{"compound": "ordered Ga₀.₆Al₀.₄N", "space_group": "I4̄m2", "system": "uniaxial [100] strain of +2%", "method": "PBE", "strain energy per atom [meV per atom]": 3.567, "axial stress under uniaxial loading (tensile positive) [GPa]": 5.273}
{"compound": "ordered Hf₀.₂₅Ti₀.₇₅Si", "space_group": "Pm", "method": "RPBE", "remark": "doubtful: it includes the strain energy of another functional's geometry", "formation energy [eV atom⁻¹]": -0.73}
{"compound": "ordered Cs₀.₅K₀.₅F", "space_group": "P4/mmm", "system": "fixed CsRbF₂ cell", "method": "PBEsol", "lowest Γ-point phonon frequency excluding acoustic modes (imaginary reported as negative) [cm⁻¹]": -64.66}
{"compound": "Mo2N", "space_group": "I41/amd", "system": "-1.5% biaxial strain in the (001) plane", "method": "PBEsol", "cell volume per atom [Å^3/atom]": 11.6, "experiment": "unstrained Mo2N (I41/amd): volume = 11.76 Å³/atom (diffraction)"}
{"compound": "RuTeSe", "space_group": "Pmn21", "method": "GW (G₀W₀@PBE)", "calculated electronic band gap [eV]": 0.90}
{"compound": "In₂GaSb₃", "space_group": "P3m1", "method": "PBEsol", "cell volume per atom [Å^3/atom]": 32.6}
{"compound": "ordered Ga₀.₅Al₀.₅N", "space_group": "P3m1", "method": "revPBE", "lowest Γ-point phonon frequency excluding acoustic modes (imaginary reported as negative) [cm⁻¹]": 181.2, "one-third of the trace of the high-frequency dielectric tensor": 5.226, "n_∞ (orientational average)": 2.286, "optical anisotropy Δn (n_e − n_o)": 0.037, "experiment": "Ga0.5Al0.5N (alloy, P63mc): electronic permittivity = 4.4 (film, in the basal plane, infrared ellipsometry)"}
{"compound": "LiInSe2", "space_group": "Pna21", "system": "-3% biaxial strain in the (010) plane, other dimensions held", "method": "PBEsol", "hole effective mass (harmonic mean over directions) [mₑ]": 0.458, "strain energy per atom [meV per atom]": 12.36, "mean in-plane stress σ_∥ (positive = tensile) [GPa]": -2.586}
{"compound": "pyrite-type silicon(IV) oxide", "system": "under an applied pressure of 8 GPa", "method": "PBE", "cell volume per atom [Å^3/atom]": 7.4, "experiment": "SiO2 (P3221) at ambient pressure: volume = 13.03 Å³/atom (diffraction)"}
{"compound": "KNbSe3", "space_group": "R3m", "method": "MS2", "calculated direct band gap [eV]": 0.847}
{"compound": "ZrReS₂Te₂", "space_group": "P6̄m2", "system": "under an applied pressure of 1 GPa", "method": "r2SCAN+D3(BJ)", "density of states within about 0.2 eV of the Fermi energy [states/eV per atom]": 0.906}
{"compound": "ordered CuGa₁.₅Al₁.₅", "space_group": "P4̄m2", "system": "under an applied pressure of 5 GPa", "method": "PET-OMat-S (machine-learned potential)", "cell volume per atom [Å^3/atom]": 14.6}
{"compound": "SnSi₂O₆", "space_group": "C2", "system": "fixed TiSi₂O₆ cell", "method": "PBEsol", "electron effective mass m* [mₑ]": 0.59}
{"compound": "PdNiGeSi", "space_group": "P4mm", "method": "SevenNet-0 (machine-learned potential)", "formation energy [eV atom⁻¹]": -0.34}
{"compound": "FePtNi2", "space_group": "P4mm", "method": "vdW-DF", "density of states within about 0.2 eV of the Fermi energy [states/eV per atom]": 1.169, "Fermi-surface average of v_F [10⁵ m/s]": 2.924, "DOS spin polarization near E_F [%]": -64.81, "highest spin magnetic moment among all atomic sites [μ_B]": 2.780}
{"compound": "Sr₂HfMnO₆", "space_group": "P4/mmm", "system": "fixed Sr₂HfTiO₆ cell", "method": "PBEsol", "⟨d_NN⟩ [angstrom]": 2.109, "Mn-site bond length averaged over the 6 nearest neighbours [angstrom]": 1.962}
{"compound": "NbVN₂", "space_group": "P3m1", "method": "PBE", "cell volume per atom [Å^3/atom]": 9.8}
{"compound": "rock-salt lead monoselenide", "space_group": "Fm3̄m", "method": "PBEsol", "Hill-averaged shear modulus G_H [GPa]": 30.52, "Hill Young's modulus E_H [GPa]": 77.08, "elastic tensor component C11 [GPa]": 139.8, "elastic tensor component C12 [GPa]": 11.42, "elastic tensor component C44 [GPa]": 17.60, "ν_H": 0.263, "experiment": "shear modulus = 25.3 GPa (rock salt, ultrasonic sound velocity), Young's modulus = 65.2 GPa (300 K, from measured sound speeds, ultrasonic pulse-echo), C11 = 123.7 GPa (300 K), C12 = 19.3 GPa (300 K), C44 = 15.9 GPa (300 K), Poisson's ratio = 0.291 (isotropic average of measured elastic constants)"}
{"compound": "AlB3N4", "space_group": "Imm2", "system": "at 3 GPa", "method": "HSE06@PBE", "calculated electronic band gap [eV]": 3.65}
{"compound": "ordered Ge₁.₅Si₁.₅N₄", "space_group": "P6̄", "method": "r2SCAN", "one-third of the trace of the high-frequency dielectric tensor": 4.393}
{"compound": "ordered Hg₀.₅Zn₀.₅Te", "space_group": "P3m1", "method": "SevenNet-0 (machine-learned potential)", "lowest Γ-point phonon frequency excluding acoustic modes (imaginary reported as negative) [cm⁻¹]": 29.82}
{"compound": "ordered Ge₀.₁₂₅Si₀.₈₇₅C", "space_group": "P3m1", "system": "shear strain of +0.75% between the [11̄00] and [0001] directions", "method": "CHGNet 0.3.0 (machine-learned potential)", "strain energy per atom [meV per atom]": 0.082, "shear stress [GPa]": 0.321}
{"compound": "GaAl", "space_group": "R-3m", "system": "+3% biaxial strain in the (10-10) plane", "method": "PBE", "lattice parameter a [angstrom]": 2.880, "density [g/cc]": 4.541, "largest Ga–ligand distance in the first coordination shell [angstrom]": 3.063, "strain perpendicular to the (101̄0) plane [%]": -5.326}
{"compound": "CrTaC₂", "space_group": "P4/mmm", "method": "PBE", "density of states within about 0.2 eV of the Fermi energy [states/eV per atom]": 0.512, "Fermi-surface average of v_F [10⁵ m/s]": 3.384, "DOS spin polarization near E_F [%]": 44.99, "Hill-averaged shear modulus G_H [GPa]": 181.3, "Hill Young's modulus E_H [GPa]": 443.8, "elastic tensor component C11 [GPa]": 531.2}
{"compound": "W₂IrCo₅", "space_group": "Amm2", "method": "MACE-MPA-0 (machine-learned potential)", "compression modulus [GPa]": 291}
{"compound": "BaSrFeBiO₆", "space_group": "F4̄3m", "method": "rVV10+U", "remark": "not the ground state; doubtful", "density of states within about 0.2 eV of the Fermi energy [states/eV per atom]": 0.216, "DOS spin polarization near E_F [%]": 27.34}
{"compound": "Fe₅Co₄Ni", "space_group": "Cmmm", "system": "ε_biax = +0.8% in the (001) plane", "method": "PBEsol", "net magnetic moment μ [Bohr magnetons per atom]": 2.11, "experiment": "unstrained Fe5Co4Ni (alloy, Im-3m): saturation moment per atom = 2.126 μB (300 K, VSM saturation at room temperature)"}
{"compound": "RuCoNiSi₆", "space_group": "P3m1", "system": "under an applied pressure of 20 GPa", "method": "PBE", "volume change [%]": -9.390}
{"compound": "Y₂AlN₃", "space_group": "Immm", "method": "HSE06", "calculated direct band gap [eV]": 2.302}
{"compound": "ZrMoC₂", "space_group": "P4/mmm", "system": "uniaxial [001] strain of +2.25%", "method": "PBEsol", "average transverse strain [%]": -0.360}
{"compound": "vanadium(III) nitride (VN)", "space_group": "P4/nmm", "system": "under an applied pressure of 8 GPa", "method": "LDA (VWN)", "D(E_F) [states/eV per atom]": 0.764, "Fermi-surface average of v_F [10⁵ m/s]": 4.561}
{"compound": "Pt2Ge", "space_group": "P63/mmc", "method": "r2SCAN", "density of states within about 0.2 eV of the Fermi energy [states/eV per atom]": 0.443}